| Compound | Space group | Case | Method | Remark | Result | expt. |
|---|---|---|---|---|---|---|
| hafnium oxysulfide (HfOS) | P2_13, #198 | neutral oxygen-site vacancy (V_O), 24 atoms per supercell | DFT (PBEsol) | - | mean outward NN displacement Δr around the defect 0.011 angstrom; maximum change in position of a host atom 0.074 angstrom | - |
| KNaLi2Te2 | Pmma | - | mBJ | - | calculated largest Eg near the Fermi energy 3.459 eV; calculated energy of the lowest unoccupied state relative to the highest occupied state 3.459 eV | - |
| NbP2Ta | Imm2, #44 | neutral niobium on the tantalum site (Nb_Ta), biaxially strained by -2% in the (001) plane (tetragonal {001}), cell of 36 atoms | DFT (PBE) | - | mean outward NN displacement Δr around the defect -0.001 angstrom; maximum change in position of a host atom 0.005 angstrom | - |
| AlN6Sc4Y | Pm, #6 | - | PET-MAD-S 1.6+D3(BJ) (machine-learned potential) | - | E_f -2.0 eV per atom | - |
| zinc-blende aluminum phosphide(110) | - | thickness t = 15.6 Å | TPSS | doubtful: it includes the strain energy of another functional's geometry | surface energy 0.9 J/m2 | - |
| Ni3Sn4 | C2/m | (110) surface, 3.9 Å film | DFT-LDA | - | E_vac − EF 4.6 eV | - |
| TaNb2AlCN3 | Pmm2 | - | DFT (PBE) | - | E_f -0.8 eV per atom | - |
| AlCdInO4 | R3m, #160 | silver-on-cadmium substitution (Ag_Cd), 1 in every 4 substituted | DFT-LDA | - | total spin moment ms of the cell 1 Bohr magnetons; largest local magnetic moment (spin contribution) 0.307 Bohr magnetons | - |
| Br3CsF3In2Rb | R3m, #160 | - | DFT (PBEsol) | - | volume per atom 28 A^3/atom | - |
| Ge3Sn | R3m, #160 | - | MACE-MPA-0 (machine-learned potential) | - | volume per atom 26 A^3/atom | - |
| cubic boron arsenide | F-43m, #216 | - | PET-OMAD-S+D3(BJ) (machine-learned potential) | - | G_VRH 110.8 GPa; aggregate Young's modulus Y (VRH) 263.2 GPa; single-crystal elastic constant C11 251.6 GPa; single-crystal elastic constant C12 84.67 GPa; single-crystal elastic constant C44 134.0 GPa; ν (Hill average) 0.187 | shear modulus 128 GPa (cubic), Young's modulus 388 GPa (cubic, single crystal), C11 291 GPa (single crystal, 295 K, picosecond interferometry), C12 79.5 GPa (cubic, single crystal, 298 K), C44 149 GPa (cubic, single crystal, 298 K), Poisson's ratio 0.22 (cubic) |
| Mn4Al11 | P-1 | Ge substituting for Al (site 3 of 6), 1 in 22 | DFT (PBEsol) | - | total spin moment ms of the cell 1 Bohr magnetons; largest local magnetic moment (spin contribution) 0.865 Bohr magnetons | - |
| GeSiSn2(11-20) | P3m1, #156 | H-terminated 6.4 Å slab | DFT (PBE) | - | electron affinity χ 3.5 eV | - |
| MgO2Zn(110) | P4/mmm, #123 | thickness t = 8.5 Å | PBE+D3 | - | ionization energy 4.6 eV | - |
| Ge5SSe2Te2 | Cm | - | PET-OMat-S (machine-learned potential) | - | lowest optical phonon frequency at Γ (imaginary shown as negative) 41.66 1/cm | - |
| AlSe | C2/m | - | DFT-LDA | - | calculated minimum direct band gap 1.919 eV | - |